Calculations on an ultrathin sheet of NaTiWO<sub>4</sub> [P3m1] (2 layers thick) with HSE06 hybrid DFT yield a magnetic moment of 0.1 μB/atom. Calculations on an ultrathin sheet of CrNbSe<sub>4</sub> [Pmn2<sub>1</sub>] (2 layers thick) with WC yield a magnetic moment of 0.4 μB/atom. Calculations on an ultrathin sheet of PbMnCl<sub>2</sub>I<sub>2</sub> [P2/m] (2 layers thick) with HSE06 hybrid DFT yield a magnetic moment of 0.8 μB/atom. Calculations on FeIn2O4 [Fd-3m] with DFT (PBE) yield a magnetic moment of 0.6 μB/atom. With DFT (PBEsol), we obtain for a (010) slab of FeCoB<sub>2</sub> [Pmc2<sub>1</sub>] (d<sub>slab</sub> = 11.7 Å) a magnetic moment of 0.4 μB/atom. With DFT (PBEsol), we obtain for a (110) slab of L10 MnGa (d<sub>slab</sub> = 15.1 Å) a magnetic moment of 1.3 μB/atom. With DFT (PBEsol), we obtain for the (10-10) surface of CrFeTe2 [P-3m1] (10.4 Å film) a magnetic moment of 1.0 μB/atom. Calculations on face-centered cubic cobalt metal with r2SCAN meta-GGA yield a magnetic moment of 1.8 μB/atom. Experiment gives Co (Fm-3m) a net moment of 1.75 μB/atom (extrapolated to 0 K, by extrapolation from cubic alloys). Calculations on a (110) slab of chromium(III) tantalate [I4<sub>1</sub>md] (d<sub>slab</sub> = 4.6 Å) with r2SCAN meta-GGA yield a magnetic moment of 0.5 μB/atom. With DFT (PBE), we obtain for the (100) surface of FeNi4 [C2/m] (7.2 Å film) a magnetic moment of 1.1 μB/atom. With DFT (PBE), we obtain for hcp elemental terbium (remark: doubtful: the cells may be in different spin or electronic states, so their differences needn't come from the stated change) a magnetic moment of 6.7 μB/atom. As measured, it has a saturation moment per atom of 9.34 μB (magnetization). With DFT (PBEsol), we obtain for the (10-10) surface of PdNi [R-3m] (3.8 Å film) a magnetic moment of 0.6 μB/atom.